Calculations on CaSi2 [No. 191] (at the lattice parameters of BaSi2) with hybrid DFT (HSE06) (remark: doubtful) yield a mean Fermi velocity of 8.080 10⁵ m/s. Calculations on ordered Cd0.2Zn0.8S [No. 160] (at the lattice parameters of CdZn4Se5) with PET-OMAD-S (machine-learned potential) yield a lowest optical phonon at the zone centre (negative if imaginary) of 42.23 cm⁻¹. With DFT (PBEsol), we obtain for Zn2Cd2STe3 [C2] an electron effective mass of 0.08 m_e. Calculations on Sc2TiSe4 [Cmmm] with HISS yield a largest spin moment on one atom of 1.198 μB. Calculations on AgCu3Si2Se6 [No. 1] with DFT (r2SCAN) yield an electron effective mass of 0.13 m_e. With DFT (PBEsol), we obtain for Al4Ag [No. 87] a lowest optical phonon at the zone centre (negative if imaginary) of 98.69 cm⁻¹. Calculations on GaNi4Sc [No. 216] with SevenNet-0 (machine-learned potential) yield a lowest optical phonon at the zone centre (negative if imaginary) of 67.38 cm⁻¹. With PET-OMat-S (machine-learned potential), we obtain for Al3CaGe [No. 8] (remark: doubtful) a formation energy of -0.2 eV/atom. Calculations on K2Fr2OI2 [No. 139] with optPBE-vdW yield a volume of 42 Å³/atom. Calculations on AlIn2ScN4 [No. 160] with PET-MAD-S 1.6+D3(BJ) (machine-learned potential) yield a shear modulus (Hill average) of 128.1 GPa, a Young's modulus (Hill average) of 320.9 GPa, an elastic constant C11 of 404.5 GPa, an elastic constant C12 of 143.4 GPa, an elastic constant C13 of 101.1 GPa and an elastic constant C33 of 445.2 GPa. With DFT (PBEsol), we obtain for ScGa2AsS3 [No. 8] a volume of 24 Å³/atom. Experiment gives NbNaSe2 (P63/mmc) a = 3.476, c = 15.366 Å (diffraction). With DFT (PBEsol), we obtain for NbNaSe2 [No. 194] a lattice constant a of 3.517 Å, a lattice constant c of 14.92 Å, a density of 5.692 g/cm³ and a mean distance to the nearest neighbour of 2.684 Å.